First-principles data

compound  symmetry  system  method  remark  result  lab value
tetragonal ordered ZrIn0.5Al0.5  No. 123  -  DFT-PBEsol  -  elastic constant C13 73.90 GPa; elastic constant C33 171.3 GPa; elastic constant C44 85.42 GPa; Drude plasma energy (mean over directions) 4.580 eV; Drude plasma energy (in the basal plane) 5.234 eV; Drude plasma energy (along c) 2.854 eV  -
cubic N2Si  No. 205  under biaxial strain of -2.4% in the (001) plane  GFN1-xTB (tight binding)  -  volume 7.4 Å³/atom  -
cubic La3OSn  No. 221  -  WC  -  density of states within about 0.4 eV of the Fermi level 0.887 states/eV per atom  -
rhombohedral OZr3  No. 167  -  DFT (LDA)  -  volume 17.1 Å³/atom  volume 17.83 Å³/atom (diffraction)
IrB2  Pmmn  -  DFT-r2SCAN  -  lattice constant a 3.154 Å; lattice constant b 4.531 Å; lattice constant c 4.022 Å; density 12.35 g/cm³; mean distance to the nearest neighbour 1.925 Å  -
Cu2ZnSiS4  Pmn21  at 2.5 GPa  DFT-PBEsol  -  calculated smallest direct gap 1.482 eV  Cu2ZnSiS4 (wurtz-stannite, Pmn21) at ambient pressure: smallest direct gap 3.32 eV (300 K)
cubic GaIrRuTi  No. 216  -  rSCAN  -  density of states within about 0.2 eV of the Fermi level 0.081 states/eV per atom  -
CdO  Fm-3m  -2.25% biaxial strain in the (110) plane  rev-vdW-DF2  -  lowest optical phonon at the zone centre (negative if imaginary) 245.3 cm⁻¹  -
eta-AuSn4  Ccce  +3% uniaxial strain along [100]  DFT-HSE06  -  calculated band gap 0.00 eV  -
tetragonal AgGaNi2  No. 139  -  DFT-HSE06  -  calculated band gap 0.00 eV  -
orthorhombic copper germanium sulfide  No. 36  -  DFT (LDA)  doubtful  hole mass (harmonic mean over directions) 0.280 m_e  -
rhombohedral AsB4P2Sb  No. 160  -  GFN1-xTB (tight binding)  -  elastic constant C13 59.09 GPa; elastic constant C33 336.6 GPa; elastic constant C44 99.77 GPa; Poisson's ratio (Hill average) 0.196; Vickers hardness (empirical estimate) 17.36 GPa; longitudinal speed of sound in a polycrystal 8.051 km/s  -
SrAu2Si2  I4/mmm  on the lattice of SrCu2Si2  DFT-r2SCAN  -  density of states within about 0.2 eV of the Fermi level 0.240 states/eV per atom; Drude plasma energy (mean over directions) 5.916 eV; Drude plasma energy (in the basal plane) 5.701 eV; Drude plasma energy (along c) 6.324 eV; resistivity times mean free path, ρλ (mean over directions) 14.04 10⁻¹⁶ Ω m²; resistivity times mean free path, ρλ (in the basal plane) 15.27 10⁻¹⁶ Ω m²  -
orthorhombic ordered Ta0.5Nb0.5As0.5P0.5  No. 25  -  r2SCAN-L  -  volume 16.8 Å³/atom  -
BaCdTiSe4  P4/nbm  -  DFT-HSE06  -  calculated smallest direct gap 2.869 eV  -
BaAgZnAs2  I-4m2  -  DFT-r2SCAN  -  density of states within about 0.2 eV of the Fermi level 0.397 states/eV per atom; Drude plasma energy (mean over directions) 3.567 eV; Drude plasma energy (in the basal plane) 3.392 eV; Drude plasma energy (along c) 3.893 eV; resistivity times mean free path, ρλ (mean over directions) 21.91 10⁻¹⁶ Ω m²; resistivity times mean free path, ρλ (in the basal plane) 22.78 10⁻¹⁶ Ω m²  -
hexagonal InMn  No. 191  -  DFT-r2SCAN  -  energy of formation -0.02 eV/atom  -
hexagonal PSi2Zr6  No. 189  -  DFT-PBEsol  -  lowest optical phonon at the zone centre (negative if imaginary) 123.3 cm⁻¹; resistivity from phonons at 300 K (in the basal plane) 57.71 μΩ cm; resistivity from phonons at 300 K (along c) 14.45 μΩ cm; electron-phonon coupling constant λ 0.150; electrons' mean free path at 300 K 12.01 nm  -
monoclinic I6Si2V  No. 12  -  DFT-HSE06  -  net moment 0.33 μB/atom  -
monoclinic ordered LiIn0.5Al0.5SeS  No. 5  -  PET-MAD-S 1.6 (machine-learned potential)  -  energy of formation -1.24 eV/atom  -
monoclinic Ag3Cl6Cu2Na  No. 5  -  DFT-PBEsol  -  energy of formation -0.64 eV/atom  -
hexagonal ClI3Ti  No. 186  at a pressure of 3 GPa  rVV10  -  volume 33.7 Å³/atom  -
tetragonal HO2PbV  No. 123  lattice parameters set to BaVO2H values  BLYP  -  density of states within about 0.2 eV of the Fermi level 0.527 states/eV per atom; spin polarisation near the Fermi level 85.33 %; largest spin moment on one atom 1.780 μB  -
tetragonal lead scandium tantalate  No. 123  -  DFT-r2SCAN  doubtful  hole mass (harmonic mean over directions) 0.520 m_e  -